Calculated properties

formula; space group; case; functional; remark; result; experiment
Cu2HgSiS4; Pmn21; -; DD-RSH-CAM+SOC; -; "calculated largest energy gap near the Fermi level 2.100 eV; calculated ε(lowest unoccupied) − ε(highest occupied) 2.100 eV"; -
Zn4SeTe3; P-43m; In-on-Zn substitution (InZn), substitution level 1/16; GGA-PBEsol; -; "calculated largest energy gap near the Fermi level 0.790 eV; calculated ε(lowest unoccupied) − ε(highest occupied) 0.000 eV"; -
elpasolite Rb2NaAlF6; Fm-3m; vanadium-on-Al substitution, substitution level 1/4; DD-PBE0; doubtful; calculated largest energy gap near the Fermi level 8.066 eV; -
Ba2LaTaO6; R-3; -; TASK; -; "calculated largest energy gap near the Fermi level 4.973 eV; calculated ε(lowest unoccupied) − ε(highest occupied) 4.973 eV"; -
α-UCdO4; -; -; PBEsol+SOC; -; "calculated largest energy gap near the Fermi level 1.773 eV; calculated ε(lowest unoccupied) − ε(highest occupied) 1.773 eV"; -
scandium(III) bromide; -; O-on-Br substitution (OBr) in a sheet, substitution level 1/24; r2SCAN+rVV10; -; "calculated largest energy gap near the Fermi level 3.418 eV; calculated ε(lowest unoccupied) − ε(highest occupied) 0.000 eV"; -
thortveitite-type scandium digermanate; -; Ce-on-Sc substitution (CeSc), substitution level 1/6; HSE06; -; "calculated largest energy gap near the Fermi level 3.121 eV; calculated ε(lowest unoccupied) − ε(highest occupied) 2.918 eV; net magnetic moment of the simulation cell (spin only) 1 μB; maximum spin magnetic moment on a single atom 0.974 μB"; -
RbBrCl2; R-3m; neutral Rb vacancy (VRb), 48 atoms/cell; mBEEF; -; "calculated largest energy gap near the Fermi level 2.841 eV; calculated ε(lowest unoccupied) − ε(highest occupied) 0.000 eV"; -
Cu2CdSnTe4; I-42m; Au substituting for Cd, 1 in 4; HSE06; -; "calculated largest energy gap near the Fermi level 0.551 eV; calculated ε(lowest unoccupied) − ε(highest occupied) 0.000 eV"; -
lenaite (silver iron disulfide); -; neutral S antisite on the Ag site (SAg), 40 atoms/cell; HSE06; -; "calculated largest energy gap near the Fermi level 0.851 eV; calculated ε(lowest unoccupied) − ε(highest occupied) 0.731 eV; net magnetic moment of the simulation cell (spin only) 1 μB; maximum spin magnetic moment on a single atom 3.790 μB"; AgFeS2 (I-42d): band gap = 0.88 eV (nanostructure, optical measurements on nanowire ensembles)
Ba3MnSn2O9; P-3m1; Bi-on-Sn substitution (BiSn), substitution level 1/4; DD-r2SCANH; -; "calculated largest energy gap near the Fermi level 0.677 eV; calculated ε(lowest unoccupied) − ε(highest occupied) 0.677 eV; net magnetic moment of the simulation cell (spin only) 7 μB; maximum spin magnetic moment on a single atom 3.078 μB"; -
ZrGeO4; I41/a; Ni substituting for Ge, 1 in 4; GW (G₀W₀@r2SCAN); doubtful: the run may have ended in a false, metastable or unconverged electronic or spin state; calculated largest energy gap near the Fermi level 2.746 eV; -